WC gives LaMn2Ga2 (space group No. 139) (remark: not the ground state) a magnetization M of 1.30 Bohr magnetons per atom.

optB88-vdW gives Ba4CaTe5 (space group No. 166) a ΔH_f of -1.85 eV per atom.

r2SCAN meta-GGA predicts that Na2HfO3 (space group C2/c) has a mean bond length between the Hf site and its 5 nearest neighbours of 2.043 angstrom.

AFQMC gives Ba2SH2 (space group No. 139) a cohesive energy (E_coh) of 3.580 eV per atom.

GGA-PBEsol predicts that Tl3H2Br (space group Immm) (at 1.5 GPa) (remark: without LO-TO splitting) has a top zone-centre optical mode of 790 cm^-1.

HSE06 hybrid DFT gives SrPdSi3 (space group I4mm) a min. optical phonon freq. at Γ (imag. as negative) of 128.2 cm^-1.

GGA-PBEsol gives copper indium oxide (space group No. 12) (remark: doubtful: it relaxed to a cell whose proportions differ from the given one's by over 8%) a volume per atom of 13.7 Å³ per atom. When CuInO2 (R-3m) is measured, the volume is 13.60 Å³/atom (diffraction).

HSE06 hybrid DFT predicts that BaSrAg2Se3 (space group Cm) has a volume per atom of 27.4 Å³ per atom.